First-principles data

crystal & space group & system & expt. & theory & remark & highest Γ-point phonon frequency [cm-1] \\
\hline
tetragonal HfZrO₄ & I4̄m2 & biaxially strained by +1.5% in the (001) plane & - & r²SCAN & without LO-TO splitting & 608 \\
stannite-type Cu₂ZnSiTe₄ & - & -1.5% uniaxial strain parallel to [110] & - & GGA-PBEsol & without LO-TO splitting & 348 \\
tetragonal Ti₃Ni & P4/mmm & - & - & GGA-PBEsol & without LO-TO splitting & 290 \\
monoclinic Au₅Ge & C2/m & - & - & r²SCAN & without LO-TO splitting & 126 \\
PtTe & R-3m & -1.2% uniaxial strain along [1-100] & PtTe (R-3m): highest zone-centre phonon 185.1 cm⁻¹ (film, Raman) & rev-vdW-DF2 & without LO-TO splitting & 172 \\
monoclinic WMo₂S₄Te₂ & Cm & [010] axis strained by +2%, remaining dimensions unchanged & - & PET-OMat-S+D3(BJ) (machine-learned potential) & without LO-TO splitting & 426 \\
monoclinic F & C2/m & - & - & optB86b-vdW & without LO-TO splitting & 963 \\
Rb2LiAsF6 & Fm-3m & - & - & N12 & without LO-TO splitting & 468 \\
tetragonal Ga₄BAs₅ & I4̄m2 & - & - & PET-OMAD-S (machine-learned potential) & without LO-TO splitting & 561 \\
tetragonal Pt₂Cu & I4/mmm & - & - & r²SCAN & without LO-TO splitting & 228 \\
HfTiGe & I4/mmm & - & - & r²SCAN & without LO-TO splitting & 328 \\
CaSn2Se3 & Immm & +0.75% shear strain between [001] and [010] & - & HSE & doubtful: the cell may not be fully relaxed; without LO-TO splitting & 185 \\
tetragonal Zn₂Pt₅Cu & I4/mmm & - & - & PET-OMAD-S (machine-learned potential) & without LO-TO splitting & 223 \\
CdSiN2 & I-42d & -2.4% biaxial strain in the (001) plane & - & r²SCAN & without LO-TO splitting & 934 \\
rhombohedral BaTiO₃ & - & biaxially strained by +1.6% in the (0001) plane & unstrained BaTiO3 (R3m): highest zone-centre phonon 522 cm⁻¹ (single crystal, Raman scattering) & r²SCAN & without LO-TO splitting & 539 \\
tetragonal TiPtAg & I4mm & using the TiNiAg cell parameters & - & GGA-PBEsol & without LO-TO splitting & 282 \\
monoclinic AlGa₂P₂Sb & Cm & biaxially strained by +2% in the (100) plane & - & r²SCAN & without LO-TO splitting & 414 \\
trigonal Sr₂CN₂F₂ & P3̄m1 & -0.5% uniaxial strain parallel to [11̄00] & - & optB88-vdW & without LO-TO splitting & 2072 \\
orthorhombic Ba₃PdAs₄ & Immm & - & - & GGA-PBEsol & without LO-TO splitting & 233 \\
tetragonal Ir₂CuAl & P4mm & - & - & GGA-PBEsol & without LO-TO splitting & 341 \\
monoclinic Pt₃TeS₂Se₃ & Cm & [010] axis strained by -3%, remaining dimensions unchanged & - & r2SCAN+D3(BJ) & without LO-TO splitting & 327 \\
tetragonal LiSr₂NS & P4/mmm & - & - & SevenNet-l3i5 (machine-learned potential) & without LO-TO splitting & 561 \\
Mn2FeGa & F-43m & -3% biaxial strain in the (001) plane & - & PET-OMat-S (machine-learned potential) & without LO-TO splitting & 277 \\
ZrAuGa & F-43m & - & - & PET-OMAD-S (machine-learned potential) & without LO-TO splitting & 200 \\